Calculated properties

BaLaAu (space group P63mc) / r2SCAN+rVV10 / cell volume per atom: 40.6 Å³/atom
monoclinic lead phosphate (space group C2/c) / vdW-DF3-opt2 / cell volume per atom: 13.9 Å³/atom; vs measured: volume = 15.05 Å³/atom (diffraction)
CaCu5Sb (space group P21/m), H in an interstitial position / DFT-r2SCAN / binding energy of an extra hydrogen atom to the host lattice: -0.06 eV / relaxation volume of one H interstitial: 1.4 Å^3 / change in total cell magnetisation on addition of one hydrogen atom: 0.00 μB
KLiBeS2 (space group I-4m2) / DFT-HSE06 / calculated smallest direct band-gap energy Eg,dir: 4.23 eV
hafnium silicate (HfSiO4) (space group I41/amd) / r2SCAN+rVV10 / incompressibility: 243 GPa
Sn2TeO7 (space group P21212) / r2SCAN+rVV10 / magnetic moment: 0.00 Bohr magnetons per atom
B2 ScPt (space group Pm-3m), (110) slab / r2SCAN+rVV10 / specific surface energy: 1.50 J/m²
MgBeSe2 (space group Pna21), Li on the Be site / the study of a defect (r2SCAN+rVV10, against HSE06's band edges, with one trapped carrier's self-interaction removed) / defect formation energy E_f (EF at midgap, most favorable chemical potentials): -0.30 eV